Electron-phonon coupling, by material and method

W (Im-3m)
- calculated, Eliashberg theory (on r²SCAN's linear response, with PBEsol's spin-orbit correction): 0.21
- calculated, DFT-r2SCAN: 0.257
- calculated, DFT-PBEsol: 0.299
- experiment: 0.25 (bcc)
- experiment: 0.28 (empirical, from tunnelling, Tc and specific heat)
- experiment: 0.29 (empirical value)

cubic Nb3Sn
- calculated, linear response in r²SCAN: 1.87
- calculated, linear response in PBEsol: 2.69
- experiment: 1.7 (A15)
- experiment: 1.6 (inversion of superconducting tunnelling spectra)
- experiment: 1.17 (polycrystal, by McMillan's formula, McMillan equation)

LuPd2Sn (Fm-3m)
- calculated, DFT-PBEsol: 0.767
- calculated, linear response in PBEsol: 0.74
- calculated, DFT-r2SCAN: 0.842
- experiment: 0.58 (polycrystal, by McMillan's formula, inverted McMillan formula from Tc and the Debye temperature)

LaIrSi3 (I4mm)
- calculated, linear response in r²SCAN: 0.43
- experiment: 0.41 (BaNiSn3-type tetragonal, ceramic, by McMillan's formula, McMillan inversion of heat capacity data)